AgHgRbTe2 in I-4m2, No. 119 by HSE → calculated band gap E_g 0.89 eV
Li3Rh in Fm-3m by r²SCAN → calculated band gap E_g 0.00 eV
Li2N2Ti in P-3m1, No. 164 by HSE → calculated band gap E_g 1.93 eV
C2HfN4 in C2/c, No. 15 by GGA-PBE → calculated band gap E_g 2.35 eV
Rb3PdH3 in P4/mbm by HSE → calculated band gap E_g 2.48 eV
IrO4Os in Pmmm, No. 47 by r²SCAN → calculated band gap E_g 0.00 eV
CaCdSi in P-62m, No. 189 by r²SCAN+rVV10 → calculated band gap E_g 0.00 eV
Mn2Pt3Sb3Ti in Amm2, No. 38 by r²SCAN → calculated band gap E_g 0.00 eV
olivine-type Ca2S4Sn by r²SCANh → calculated band gap E_g 3.51 eV [experiment: Ca2S4Sn (orthorhombic): band gap = 2.32 eV]
AgF3Mg in R-3c, No. 167 by HSE → calculated band gap E_g 4.26 eV
O7P2Tc in Pa-3, No. 205 by HSE → calculated band gap E_g 3.36 eV
AgCs2F6Sc in Fm-3m, No. 225 by DD-r²SCANH with spin-orbit coupling → calculated band gap E_g 8.34 eV
hexagonal GaTe in P63/mmc, No. 194 by HSE → calculated band gap E_g 0.90 eV [experiment: GaTe (P63/mmc): smallest direct gap = 1.45 eV (film, optical transmission)]
CsIF in I4/mmm by r²SCAN+rVV10 → calculated band gap E_g 2.05 eV
Ti3SnV2S4 in P-6m2, no spin by GGA-PBE → calculated band gap E_g 0.00 eV
O4ScW in P21/c, No. 14 by r²SCAN+U → calculated band gap E_g 0.99 eV
YFeN2 in I-42d by r²SCAN+rVV10 → calculated band gap E_g 0.74 eV
Al6Fe6Y in Immm, No. 71 by r²SCAN → calculated band gap E_g 0.00 eV
CdTe5Zn4 in I-4, No. 82 by HSEsol → calculated band gap E_g 2.05 eV
CoLiO2 in P-1, No. 2 by HSE → calculated band gap E_g 2.73 eV
epsilon-NTa in P-62m, No. 189 by GGA-PBE → calculated band gap E_g 0.00 eV [experiment: band gap = 0 eV (ε, hexagonal, a metal, no gap)]
O8S2ScTl in P-3m1, No. 164 by an optimally tuned hybrid with spin-orbit coupling → calculated band gap E_g 7.86 eV
PbS2Sn in P21/m, No. 11 by HSE → calculated band gap E_g 1.21 eV [experiment: PbS2Sn (Pnma): optical gap = 1.05 eV]
LiO8V4 in P1, No. 1 by HSE → calculated band gap E_g 1.63 eV
BiCsF2O in Pnma, No. 62 by HSE → calculated band gap E_g 4.60 eV
KNaO6Ta2 in Fm-3m, No. 225 by r²SCANh → calculated band gap E_g 3.52 eV
HfIr3Sb3Zr2 in P3m1, No. 156 by HSE → calculated band gap E_g 2.11 eV
CdLi2Te5Y2 in P3m1, No. 156 by HSE → calculated band gap E_g 1.63 eV
O4SiTi in F-43m, No. 216 by HSE → calculated band gap E_g 5.95 eV
ClHSr in P4/nmm, No. 129 by HSE → calculated band gap E_g 5.11 eV
CsMgAuSe2 in Cmme by HSEsol → calculated band gap E_g 2.90 eV
SrCa(CO3)2 in R-3 by HSE → calculated band gap E_g 6.87 eV